Computed values

| compound | symmetry | functional | volume [A^3/atom] | measured |
|---|---|---|---|---|
| Rb₂Se₃ | Cmc2₁ | SevenNet-l3i5 (machine-learned potential) | 36.0 | volume = 34.02 Å³/atom (diffraction) |